Compound & Symmetry & System & Method & Theoretical min. direct gap [eV] & experimental value \\
\hline
InGa3P4 & Pm & at 3 GPa & r2SCAN & 1.513 & - \\
Ga$_3$AlBSb$_5$ & Imm2 & - & r2SCAN & 0.149 & - \\
3R-GaSe & - & - & HSE06+D3(BJ) & 1.863 & band gap 2.0 eV \\
CuGaSeTe & I2$_1$2$_1$2$_1$ & (100)-plane biaxial strain: +2.4% & PBEsol0 & 1.506 & CuGaSeTe (I-42d): band gap 1.4 eV (film, optical transmittance and reflectance) \\
cubic BaF$_2$ & - & CaF2-type starting structure & LDA & 6.857 & smallest direct gap 11.0 eV (fluorite, single crystal, Γ15-Γ1 interband transition, above exciton peak, reflection spectra) \\
wurtzite ZnTe & P63mc & +2.25% shear strain between [1-100] and [11-20] & r2SCAN & 1.777 & ZnTe (P63mc): band gap 2.3 eV (nanostructure, micro-photoluminescence of single nanowires at room temperature) \\
GaAl$_3$Sb$_3$As & R3m & - & PBEsol & 0.193 & - \\
Sr$_2$SbSnAs & P2$_1$/m & - & HSE06 & 1.049 & - \\